CH<sub>3</sub>F* → CH<sub>3</sub>* + F* step on the Si-terminated IrSi(011) slab (axes b < a < c)
functional: rev-vdW-DF2
remark: this method missed its lab check; a structure isn't fully relaxed
activation barrier from the adsorbed reactant: 0.44 eV
energy of the transition state relative to the gas-phase reactant: 0.10 eV

substrate-free HfO<sub>2</sub> film with a thickness of 8 cation layers, cut parallel to the (101) plane of the polar Pca21 crystal, polar along c, each face carrying 1 H<sub>2</sub>O per 36 Å² cell, with 1 H⁺ fewer on the positive face and 1 more on the negative face
functional: r2SCAN+rVV10
remark: not checked against measurements
effective coordination number in cation layer 7 (counted from the polarization's positive face): 6.9
effective coordination number in cation layer 8 (counted from the polarization's positive face): 5.7

gas-phase dissociative ionization e⁻ + In(SiMe3)Cl2 → InCl2 + SiMe3⁺ + 2 e⁻
functional: ωB97M-V//ωB97X-D3(BJ)
remark: not checked against measurements
thermochemical threshold energy at 0 K: 8.97 eV

gas-phase reaction ZrCp2Cl2 + HF → ZrCpFCl2 + CpH
functional: ωB97M(2)//PBE0-D3(BJ)
remark: not checked against measurements; the barrier from the reactants' complex may be much higher
activation enthalpy at 298 K (one step, from separated reactants): 97.6 kJ/mol

wurtzite-phase Al<sub>0.67</sub>Sc<sub>0.33</sub>N(0001) layer between two aluminum (111) contacts held at the same potential, 10 cation layers, ordered zigzag chains of the minority cation, mismatch taken up by straining the fcc Al, abrupt interfaces, no domain walls
functional: PBEsol on r2SCAN+rVV10 geometries
remark: the same calculation in r2SCAN+rVV10 missed its lab check; an electrode reconstructed; includes any change in the interface's bonding
change in the electron barrier on polarization switching (pointing away from the electrode minus toward it): -0.13 eV

free-standing wz-AlN(0001) (bulk space group P6_3mc, thickness of 6 cation layers), (2×2) surface cell of 33 Å², F⁻ added to the positive face and H⁺ to the negative face, 3 of each
functional: r2SCAN+rVV10
remark: not checked against measurements
polar displacement in the film's middle as a share of the bulk's (along the bulk's direction): 104 %
polar displacement of the cations relative to the anions in the film's middle (in-plane magnitude): 0.000 Å
polar displacement of the cations relative to the anions in the film's middle (toward the positive face): 0.613 Å

wurtzite-structure GaN containing 25 at.% calcium and 25 at.% hafnium relative to total cations, fully relaxed Ga<sub>24</sub>Ca<sub>12</sub>Hf<sub>12</sub>N<sub>48</sub> supercell, one special quasi-random structure
functional: LDA
remark: not checked against measurements
longitudinal sound speed along c at open circuit: 5.41 km/s

pristine iridium (111) substrate, F atom (bonded to Ir of the surface; one of 2 alike) of reacted XeF2 (split into Xe (on Ir) and 2 × F (on Ir)), adsorption density 0.98 nm⁻²
functional: r2SCAN on r2SCAN+rVV10 geometries
remark: other products may be lower
Bader charge of F (ground state): -0.58 e
Bader charge of F (with the core hole, counting its charge): 0.00 e
adsorbate's gain of Bader electrons with the core hole (which overstates the charge transfer): 0.48

zincite (zinc oxide), Zn-site P (P<sub>Zn</sub>), defects of charge +3 at 1×10²⁰ cm⁻³, no scattering by free electrons or holes, mean over crystal directions
functional: PBEsol (partly with r2SCAN force constants) + T-matrix and Boltzmann transport
remark: the same calculation in r2SCAN missed its lab check on dopants that give free carriers; the defect's scattering is probably a little low
lattice thermal conductivity at 300 K (free paths limited by boundaries to 20 nm): 6.64 W/(m K)
lattice thermal conductivity at 300 K (free paths limited by boundaries to 100 nm): 10.3 W/(m K)
lattice thermal conductivity at 300 K (free paths limited by boundaries to 1000 nm): 15.6 W/(m K)

CH<sub>2</sub>(ads) → CH(ads) + H(ads) on the Mo(321) surface
functional: optB88-vdW//rev-vdW-DF2
remark: the same calculation in rev-vdW-DF2 missed its lab check
activation barrier from the adsorbed reactant: 0.41 eV

Si(111) covered by 1 ML H (one per top Si atom), etch step (*Si)GeH3 + HF(g) → *SiH + GeH3F(g) (HF breaking the last Ge-Si back bond), 1.15 nm² supercell
functional: ωB97M-V//r2SCAN+rVV10 with a CCSD(T) cluster correction
remark: not checked against measurements
adsorption energy before reaction (negative if bound): -0.12 eV
reaction energy (from the separated reactants to the separated products): 0.06 eV
reaction energy (from the separated reactants to the adsorbed products, before desorption): -0.08 eV
desorption energy of the gaseous product: 0.14 eV

HfF<sub>4</sub> precursor or reactant on a dried a-SiO<sub>2</sub> film surface with strained, exposed Si and 1.4 free OH/nm², coverage 0.69 per nm², reacted: split into HfF2 (on O) and 2 × F (on Si), 2 Hf-F bonds opened
functional: ωB97M-V//r2SCAN+rVV10
remark: the same calculation in r2SCAN+rVV10 missed its lab check; one small patch, and a learned potential made the glass; the surface is metastable, as it has a lower form; other products may be lower
reactive adsorption energy from the gas (negative if exothermic): -4.67 eV

one boron atom incorporated on the titanium sublattice of C54-type TiSi<sub>2</sub> at 1.8 Å below the silicon-terminated (111) face, shortest axis a, longest axis c, boron relaxes out of the lattice site
functional: RPBE on rescaled rev-vdW-DF2 geometries
remark: the same calculation in rev-vdW-DF2 missed its lab check on pure metals; the clean surface is partly reconstructed; a host atom moved far off its site; metastable, as the impurity lies lower away from the site; reference state: metastable, as the impurity lies lower away from the site
segregation energy (from the like site 4.7 Å deep, negative if this site is favored): -0.75 eV

free pair of neutral boron and potassium atoms, lowest state found, E<sub>int</sub>/V<sub>nn</sub>, with V<sub>nn</sub> the nuclear repulsion energy
functional: scalar-relativistic r2SCAN
remark: not checked against measurements
screening function (0.3 Å apart): 0.218
screening function (0.35 Å apart): 0.177
screening function (0.4 Å apart): 0.145
screening function (0.45 Å apart): 0.122
screening function (0.5 Å apart): 0.104
screening function (0.6 Å apart): 0.0792

amorphous InGaZnO_x (In/Ga/Zn molar ratio 3/1/1), O atom (neighbours Ga at 1.98 Å (which has 5 O), Zn at 1.99 Å (4 O), In at 2.08 Å (5 O), In at 2.20 Å (6 O)), defect-free quenched configuration #1, spectral broadening 1 eV, measured ZnO peak used as the energy calibration standard
functional: r2SCAN with a full core hole
remark: such values missed their lab check; a learned potential made the glass
onset of the O K-edge absorption (where the cross-section reaches 0.25 Mb): 532.07 eV
centroid of the O K-edge absorption (over 528 to 548 eV): 538.85 eV
peak energy of the O K-edge absorption (1st of 3 peaks): 535.3 eV
peak energy of the O K-edge absorption (2nd of 3 peaks): 540.0 eV
peak energy of the O K-edge absorption (3rd of 3 peaks): 546.2 eV

dipolar dissociation (DD) channel e⁻ + ReH<sub>3</sub> → H⁻ + [ReH<sub>2</sub>]⁺ + e⁻ (gas phase)
functional: ωB97M-V//ωB97X-D3(BJ)
remark: not checked against measurements; a ground state's spin is unsure
thermochemical threshold energy at 0 K: 9.46 eV

SiH<sub>3</sub>⁻ + GeH fragmentation channel in DEA to gaseous GeH(SiH<sub>3</sub>)
functional: r2SCAN-D4//ωB97X-D3(BJ)
remark: not checked against measurements
thermochemical threshold energy at 0 K: 1.04 eV

zinc-blende gallium antimonide (F-43m, cubic)
functional: r2SCAN + 3- and 4-phonon and isotope scattering
remark: not checked against measurements
mean phonon scattering rate at 300 K (0.5 THz): 1.7 ns⁻¹
mean phonon scattering rate at 300 K (1 THz): 2.4 ns⁻¹
mean phonon scattering rate at 300 K (1.5 THz): 16 ns⁻¹
mean phonon scattering rate at 300 K (2 THz): 44 ns⁻¹
mean phonon scattering rate at 300 K (3 THz): 49 ns⁻¹

hydroxylated bixbyite In2O3(111), with 3.4 bridging OH per nm², 1.78 nm² supercell
functional: r2SCAN+rVV10
highest occupied level of the slab (relative to vacuum): -5.77 eV
lowest unoccupied level of the slab (relative to vacuum): -4.00 eV

Si(OSiH<sub>3</sub>)(OH)F–OSiH<sub>3</sub> + H2O (aqueous Si–O cleavage assisted by H<sub>3</sub>PO<sub>4</sub>, SiO<sub>2</sub> cluster model), explicit solvation by 3 further H2O, 1 mol dm⁻³ etchant, by an associative mechanism
functional: ωB97M-V/C-PCM//B3LYP-D4
remark: this method missed its lab check
Gibbs energy barrier at 25 °C (largest rise from the reactants or any minimum reached first): 70.5 kJ/mol
log10 of the Eyring rate per bond in s⁻¹ (25 °C, 1 mol/L of etchant): 0.4

a-InGaZnO<sub>4</sub> model prepared by cooling at 3 K/ps, Ga atom (bonded to 5 O; 2.74 Å from the defect) at an O vacancy holding one H (charge +1; as H on metal; the missing O was bonded to 3 In and 1 Zn; nearest metals In at 2.1 Å, In at 2.1 Å, In at 2.5 Å, Zn at 2.7 Å and Ga at 3.1 Å)
functional: LAK on r2SCAN geometries
remark: such values missed their lab check; a learned potential made the glass
quadrupole coupling C_Q of ⁷¹Ga: 21.0 MHz

anatase (titanium dioxide), Ti-site Gd (Gd<sub>Ti</sub>)
functional: DD-RSH-CAM
remark: this method missed its lab check on levels
zero phonon line (electron capture at charge 0): 2.84 eV
relaxation energy (electron capture at charge 0): 1.64 eV
mean phonon energy (electron capture at charge 0): 56 meV
lower bound on the Huang Rhys factor (electron capture at charge 0): 29.4
classical barrier to nonradiative capture (electron capture at charge 0): 0.22 eV
emission peak if radiative (electron capture at charge 0): 1.20 eV

SnNi<sub>2</sub>Zr<sub>2</sub> (P4/mbm, tetragonal)
functional: r²SCAN
remark: the lattice has imaginary phonons at 295 K in one or more functionals
lattice constant a: 7.078 Å
lattice constant c: 3.4091 Å
measured: a = 7.066, c = 3.414 Å (diffraction)

free pair of neutral carbon and gallium atoms, lowest state found, referenced to the free atoms
functional: scalar-relativistic ωB97M-V
remark: not checked against measurements
interaction energy (0.125 Å apart): 8950.6 eV
interaction energy (0.15 Å apart): 6462.1 eV
interaction energy (0.2 Å apart): 3661.7 eV
interaction energy (0.25 Å apart): 2271.6 eV
interaction energy (0.3 Å apart): 1518.5 eV
interaction energy (0.35 Å apart): 1068.9 eV

gaseous RuF2(OH), name: difluoro(hydroxo)ruthenium
functional: ωB97M-V//ωB97X-D3(BJ)
remark: a ground state's spin is unsure
Ru 4d share of the extra electron's orbital in the relaxed anion: 54 %
F 2p share of the extra electron's orbital in the relaxed anion: 20 %
O 2p share of the extra electron's orbital in the relaxed anion: 13 %
Ru 5s share of the extra electron's orbital in the relaxed anion: 8 %
share of the extra electron's orbital in the relaxed anion that lies outside the free atoms' occupied shells: 4 %
root-mean-square radius of the extra electron's orbital in the relaxed anion: 1.6 Å

adatom of W on the S face of free-standing Janus 2H-WSSe monolayer
functional: dielectric-dependent range-separated hybrid r2SCAN
remark: the same atoms are lower as another defect; such values missed their lab check
transition level above valence band (0/-1): 2.12 eV
transition level below conduction band (0/-1): 0.65 eV
transition level relative to the vacuum level (0/-1): -4.00 eV
transition level above valence band (-1/-2): 2.84 eV
transition level below conduction band (-1/-2): -0.07 eV
transition level relative to the vacuum level (-1/-2): -3.28 eV

amorphous Ta<sub>2</sub>O<sub>5</sub> surface bearing 4.7 OH groups per nm², reaction [C2H3O2]* + MoO2Cl2 → Cl* + [C2H3O2]MoO2Cl* at a full inhibitor layer of acetic acid (bound by AcOH + OH* → C2H3O2* + H2O; 3.9 per nm²), A = 1.27 nm², P = 10 Pa
functional: transition-state theory on r2SCAN+rVV10
remark: not checked against measurements; a lower path may exist; from a constrained structure, not a true saddle; in the adsorbed product the ligand only bridges to the surface; one patch of a glass that a learned potential made; the reference layer relaxed to a lower form; the slab has a lower form; the top may be a constrained point on the way into the layer; with estimated vibrations
log10 of the reverse rate constant in s⁻¹ (400 °C): 11.3

(-111) surface of β-ZrF<sub>4</sub>, top Zr atom (originally bonded to 6 F) carrying 1 NMe2 (the surface has 1 F fewer), 1.80 nm² supercell
functional: r2SCAN+rVV10
Bader charge of the Zr atom: 2.73 e
total Bader charge of the ligands: -0.38 e
outward displacement of the Zr atom: 0.00 Å
length of the Zr atom's shortest bond to the surface: 2.04 Å
number of the Zr atom's remaining bonds to the surface: 5

YPdZn (P-62m), r2SCAN structure
functional: r2SCAN + Boltzmann transport with a constant mean free path
remark: not checked against measurements
transverse orbital magnetoresistance Δρ/ρ (averaged over three axes, with field times mean free path at 100 T nm): 2.9 %
transverse orbital magnetoresistance Δρ/ρ (averaged over three axes, with field times mean free path at 1000 T nm): 60 %
longitudinal orbital magnetoresistance Δρ/ρ (averaged over three axes, with field times mean free path at 100 T nm): 1.8 %
longitudinal orbital magnetoresistance Δρ/ρ (averaged over three axes, with field times mean free path at 1000 T nm): 29 %

gaseous CoCl2(PH3), name: dichloro(phosphine)cobalt
functional: r2SCAN-D4//ωB97X-D3(BJ)
remark: not checked against measurements; a ground state's spin is unsure
adiabatic ionization energy: 8.58 eV

amorphous Al2O3 with 7.2 OH per nm², Mo(CO)6 adsorbed on a full inhibitor layer of pivalic acid (bound by tBuCOOH + OH* → C5H9O2* + H2O; 3.6 per nm²), 1.11 nm² cell, gas at 10 Pa
functional: transition-state theory on optB88-vdW//r2SCAN+rVV10
remark: not checked against measurements; one patch of a glass that a learned potential made; the slab has a lower form; with estimated vibrations
log10 of the equilibrium fractional coverage by the intact molecule, ignoring reactions (250 °C): -8.6

amorphous InGaZnO_x (In/Ga/Zn molar ratio 1/2/1), In atom (bonded to 6 O; 3.93 Å from the defect) at interstitial H (charge -1; as H on metal; nearest metals In at 1.8 Å, Ga at 2.2 Å, Ga at 2.7 Å, Zn at 3.1 Å and In at 3.1 Å)
functional: r²SCAN
remark: not checked against measurements; a learned potential made the glass; usually not the lowest form at this charge; without the cell's charged background, about 0.2 eV higher per unit of positive charge; with the core hole its sign may differ
initial-state In 1s binding-energy shift (relative to its element's mean in the defect-free film): 0.13 eV
initial-state In 1s binding-energy shift (relative to the same atom without the defect): 0.02 eV